Formula & Space group & Case & Theory & Result & measured \\
\hline
CsTlClI & No. 99 & (110) slab, 3.4 Å slab & PBEsol & specific surface energy 0.11 J/m² & - \\
AgGaSeTe & No. 156 & (11-20) slab, 3.8 Å slab & PBE+D3(BJ) & electron affinity 3.90 eV & - \\
A15 V3Al & - & Cd atom occupying an Al lattice site (Cd_{Al}), sublattice concentration 1/8 & PBEsol & a 4.770 Å; mean distance between the dopant and its 12 nearest neighbours 2.747 Å; relative change in mean atomic volume 1.018 % & - \\
indium oxide bromide (InOBr) & No. 59 & - & rev-vdW-DF2 & effective mass of electrons 0.24 m₀ & - \\
Mg3Cd & No. 194 & - & revPBE+D3(BJ) & DOS within ~0.2 eV of E_F 0.270 states/eV per atom & - \\
Si2CGe & No. 31 & (100) slab, 9.7 Å slab & SevenNet-0 (machine-learned potential) & specific surface energy 0.70 J/m² & - \\
AgInSSe & No. 160 & (11-20) slab, 5.8 Å slab & LDA & work function φ 4.92 eV & - \\
scandium orthotantalate (ScTaO4) & No. 119 & Cl atom occupying an O lattice site (Cl_{O}) (next to 1 Sc and 2 Ta), sublattice concentration 1/20 & PBEsol & energy of substitution 3.66 eV & - \\
sodium yttrium sulfide (NaYS2) & No. 166 & Cd atom occupying a Na lattice site (Cd_{Na}), 14.3% Cd-doped & PBEsol & computed maximum bandgap in the neighbourhood of the Fermi energy 2.073 eV; computed E_gap (HOMO-LUMO) 0.000 eV & NaYS2 (R-3m): band gap 4.01 eV (doped, band edge in photoluminescence excitation) \\
Au9HgSn2 & No. 5 & (100) slab, 4.4 Å slab & PBE & work function φ 4.66 eV & - \\
silver sesquioxide (Ag2O3) & No. 43 & - & PBE & a 10.58 Å; lattice constant b 12.95 Å; unit-cell edge length c 3.868 Å & a = 10.49, b = 12.869, c = 3.664 Å (diffraction, on the paper's own axes) \\
SnGe2O6 & C2 & Ag substituting for Sn, 1 in 4 & r²SCAN & energy of substitution 7.78 eV & - \\